Al5PAsSb3 (space group Imm2, No. 44), at 1 GPa / PBEsol / lowest ω_opt(Γ) (< 0 if imaginary) 50.48 cm-1
Hg5S2Se2Te (space group R3m, No. 160) / Stillinger-Weber (force field) / lowest ω_opt(Γ) (< 0 if imaginary) 25.56 cm-1
MgSc2GeO6 (space group R-3, No. 148) / PBEsol / lowest ω_opt(Γ) (< 0 if imaginary) 229.0 cm-1 / mean high-frequency relative permittivity 4.295 / isotropic average of the lattice thermal conductivity tensor at room temperature 10.80 W/mK / 300 K lattice thermal conductivity (LTC) transverse to the c axis 11.46 W/mK / c-axis lattice thermal conductivity at room temperature 9.493 W/mK / average lattice thermal conductivity of the isotopically pure crystal at room temperature 10.88 W/mK
As2Te2Se (space group Immm, No. 71) / LDA / lowest ω_opt(Γ) (< 0 if imaginary) -46.14 cm-1
NaAlHfO4 (space group I-4, No. 82) / MACE-MPA-0 (machine-learned potential) / lowest ω_opt(Γ) (< 0 if imaginary) 118.2 cm-1
potassium tribromide (space group P-1, No. 2) / PET-OMAD-S (machine-learned potential) / lowest ω_opt(Γ) (< 0 if imaginary) 18.59 cm-1
YbNi4Cd (space group F-43m, No. 216), -1% biaxial strain in the (111) plane / SevenNet-0 (machine-learned potential) / lowest ω_opt(Γ) (< 0 if imaginary) 95.95 cm-1
BAlPSb (space group R3m) / LDA / lowest ω_opt(Γ) (< 0 if imaginary) 101.1 cm-1
CsVS2 (space group C2/c, No. 15), on the lattice of CsVSe2 / r2SCAN / lowest ω_opt(Γ) (< 0 if imaginary) 24.72 cm-1
4H-germanium (space group P6_3/mmc, No. 194), +1.2% biaxial strain in the (11-20) plane / GFN1-xTB (tight binding) / lowest ω_opt(Γ) (< 0 if imaginary) 41.98 cm-1
delafossite copper aluminum oxide (space group R-3m, No. 166), +3% biaxial strain in the (10-10) plane, other dimensions held / PBEsol / lowest ω_opt(Γ) (< 0 if imaginary) 154.4 cm-1 / mean high-frequency relative permittivity 5.631 / direction-averaged n(0) 2.373; vs experiment: unstrained CuAlO2 (R-3m): electronic permittivity = 3.6 (single crystal, along c, refractive index from interference fringes)
K2BaSrI6 (space group R3, No. 146), -0.5% biaxial strain in the (0001) plane / PBEsol / lowest ω_opt(Γ) (< 0 if imaginary) 24.18 cm-1 / mean high-frequency relative permittivity 3.186 / direction-averaged n(0) 1.785 / birefringence (n_e − n_o) 0.001